Simulation summary

[PET-OMat-S (machine-learned potential)] Ca2SbH in P4/nmm: ΔHf = -0.88 eV per atom
[r2SCAN] NbAlF3 in Pm-3m: V/N = 15.5 Å³/atom
[RPA@r2SCAN] Hf2RuPdP2 in P-4m2: ΔHf = -0.77 eV per atom
[r2SCAN] In2Sn7 in P-31m, +0.5% biaxial strain in the (0001) plane: V/N = 27.4 Å³/atom
[PBEsol] MnFeNi2 in Pmmm (remark: not the ground state): near-Fermi-level density of states (DOS, window half-width ≈ 0.2 eV) = 1.242 states/eV per atom, ⟨vF⟩ = 2.261 10⁵ m/s, electron spin polarization in an energy window around EF = 39.25 %, highest spin moment of any atom = 2.284 Bohr magnetons
[HSE06] beta-CrPO4, spins ferromagnetic: highest spin moment of any atom = 2.422 Bohr magnetons [observed: CrPO4 (Cmcm): ordered moment = 2.55 μB (for Cr, give or take 0.1, at 5 K, by neutron diffraction, on a powder)]
[PET-MAD-S 1.6 (machine-learned potential)] Rb2CdZnF6 in Fm-3m: lowest optical-branch frequency at the BZ center (negative for an imaginary mode) = 71.62 cm-1
[HSE06] Ge2MnSe4 in C2/m, spins up-up-down: theoretical bandgap = 0.00 eV
[LDA] Co2Pt in C2/m, no spin (remark: doubtful: it includes the strain energy of another functional's geometry): relative energy (reference: run with ferromagnetic initial moments) = 124.2 meV per Co atom
[PET-MAD-S 1.6 (machine-learned potential)] Cu3AsSe4 in Pc: ΔHf = -0.15 eV per atom [observed: Cu3AsSe4 (I-42m): formation enthalpy = -146.3 kJ/mol, or -0.1895 eV/atom (powder, 298 K, EMF)]
[PBEsol+SOC] Sr4CoAg3 in R-3m (remark: not the ground state): magnetic moment = 0.09 μB per atom
[MS-B86bl] TiPtGa in P63/mmc: V/N = 15.2 Å³/atom
[LDA] CoGe in P63/mmc, started as wurtzite: near-Fermi-level density of states (DOS, window half-width ≈ 0.2 eV) = 0.965 states/eV per atom, ⟨vF⟩ = 3.132 10⁵ m/s
[PBEsol] Fe5Ge2 in Ibam, +1% biaxial strain in the (001) plane: V/N = 12.0 Å³/atom
[HSE06] Ca2GeSb2 in Cmc21: theoretical Eg^dir = 0.792 eV
[r2SCAN] Ba2CaSe2F2 in P-4m2: B0 = 45 GPa
[r2SCAN] La2LuNi9 in R-3m: ΔHf = -0.30 eV per atom
[PBEsol] FeCo2Ni9 in P4/mmm, at 4 GPa: relative change in volume ΔV/V0 = -1.655 %
[r2SCAN] VCrGaC in P3m1, P3m1 order with 33% unlike pairs: near-Fermi-level density of states (DOS, window half-width ≈ 0.4 eV) = 0.719 states/eV per atom, total-energy difference E − E(ordered P63mc) = 1.136 meV atom⁻¹
[r2SCAN] Sr3Mg2Cu2As4 in P-3m1: electron effective mass m* = 0.63 m0
[PET-OMat-S (machine-learned potential)] AgCr4MnSe8 in F-43m: V/N = 21.7 Å³/atom
[PBEsol] AgNiS2 in P63/mmc: theoretical bandgap = 0.00 eV
[HSE06] Ta4ReSe10 in Cm: near-Fermi-level density of states (DOS, window half-width ≈ 0.4 eV) = 0.308 states/eV per atom
[HSE06] NiAlPb in F-43m: theoretical bandgap = 0.00 eV